Calculated properties

Task: estimate the HSE06 hybrid DFT result for Nb8AlGaGe2 (space group P422, #89).
Answer: V/N 16.9 A^3/atom

Q: What does DFT (PBEsol) give for CsBaCO3F (space group P-6m2, #187)?
A: The Hill shear modulus is 17.02 GPa, the modulus of elasticity (Hill average) is 44.86 GPa, the elastic constant C11 is 70.58 GPa, the elastic constant C12 is 34.01 GPa and the elastic constant C13 is 20.66 GPa.

Q: What does DFT (PBEsol) give for SrPb2Se3 (space group P-3m1)?
A: The bulk modulus K is 51 GPa.

Q: What does MACE-MPA-0 (machine-learned potential) give for TiPtHg (space group P4/nmm, #129) (remark: without LO-TO splitting)?
A: The highest optical phonon frequency at Γ is 184 1/cm.

Task: estimate the DFT-LDA result for Ti2TaMo2 (space group R-3m).
Answer: DOS within ~0.2 eV of EF 1.174 states/eV per atom

Q: What does HSE06 hybrid DFT give for PbCl2 (space group Fm-3m, #225)?
A: The theoretical bandgap energy is 4.36 eV.
When PbCl2 (Pnma) is measured, the band gap is 4.86 eV (probably a direct gap, at an unstated temperature, from optical spectra, on microcrystals embedded in NaCl).

Q: What does r2SCAN meta-GGA give for Y2InBiO7 (space group Ama2, #40)?
A: The V/N is 13.5 A^3/atom.

Q: What does DFT (PBEsol) give for ZnLaRu2Ge2 (space group P4mm, #99)?
A: The formation enthalpy is -0.42 eV per atom.

Q: What does DFT-LDA give for P (space group P2/m) (+0.5% uniaxial strain along [010])?
A: The theoretical bandgap energy is 0.00 eV.
Measurements on unstrained P (black phosphorus (orthorhombic), Cmce) find a band gap of 0.33 eV (4.4 K, scanning tunneling spectroscopy).

Q: What does optB86b-vdW give for Au3Ag2Sn (space group R32, #155)?
A: The DOS within ~0.2 eV of EF is 0.250 states/eV per atom.

Task: estimate the PET-MAD-S 1.6 (machine-learned potential) result for Ta3Nb5Au2 (space group Amm2, #38) (under an applied pressure of 4 GPa).
Answer: V/N 17.4 A^3/atom

Task: estimate the PET-OMAD-S (machine-learned potential) result for ScAlN2 (space group Pmmm).
Answer: V/N 9.8 A^3/atom